Calculated properties

Compound, Space group, System, lab value, Functional, Remark, Result
Bi4S3Te3, R3m, -, "Bi2Te1.5S1.5 (alloy, R-3m): band gap = 0.2 eV (ARPES at 10-80 K)", hybrid DFT (HSE06), -, calculated least direct gap 0.76 eV
BC4LiN4, P-43m, -, -, r²SCAN+rVV10, -, bulk modulus 32 GPa
STeZn2, I-42d, -, -, hybrid DFT (HSE06), -, calculated least direct gap 2.50 eV
CdGaSSb, R3m, "temperature: 300, bands: hse06, carriers: electrons, doping: 18", -, r²SCAN's bands fitted to HSE06's (without spin-orbit coupling), -, "band gap of the bands used, in HSE06 0.87 eV"
InN3Sc4, P63/mmc, -, -, "r²SCAN, for the best-conducting or the mean polarisation", above a zero of ε1 at 0.98 eV that is too damped to count, energy of the lowest plasmon for the best-conducting or the mean polarisation 13.22 eV
BeMgP4Si2, I-4, -, -, "AMSET without the carriers' screening of phonons (r²SCAN's bands fitted to HSE06's, with spin-orbit coupling)", -, share of polar phonons in the pure crystal's scattering of holes at 600 K 81 %; ratio of the best axis's peak power factor with holes at 600 K by AMSET to the worst axis's at that doping 1.1; peak power factor with holes at 600 K by AMSET along the best axis 41.4 μW/(cm K²); conductivity with 10¹⁹ holes per cm³ at 600 K by AMSET 40 S/cm; mobility with 10¹⁹ holes per cm³ at 600 K by AMSET 25 cm²/(V s)
BeMgTe2, I-42d, -, -, phonons at Γ and the response to a field (r²SCAN+rVV10), -, "static permittivity, as AMSET was given it 8.1; polar phonon's effective energy 42 meV"
WC-type TeZr, -, -, -, G0W0@r²SCAN, -, lifetime of electrons at 2 eV by G0W0 6.8 fs; inelastic mean free path of electrons at 2 eV by G0W0 2.8 nm; inelastic mean free path of electrons at 5 eV by G0W0 1.0 nm; lifetime of holes at 2 eV by G0W0 7.2 fs; inelastic mean free path of holes at 2 eV by G0W0 2.8 nm
(01-12)-oriented In5MgS8 surface, R-3m, -, -, DFT (r2SCAN), -, surface energy 0.34 J/m2
O4Zn2Zr, C2/m, -, -, DFT (r2SCAN), -, shear modulus 46 GPa; Young's modulus 122 GPa
Hf2ZnN, Cmcm, -, -, "r²SCAN+rVV10, with independent particles", -, film's extinction coefficient k at 193 nm 1.79; film's refractive index n at 193 nm 1.94; thickness for an optical density of 3 at 193 nm 59 nm
Ni3RhZr4, Pmm2, -, -, DFT (r2SCAN), -, formation energy -0.55 eV/atom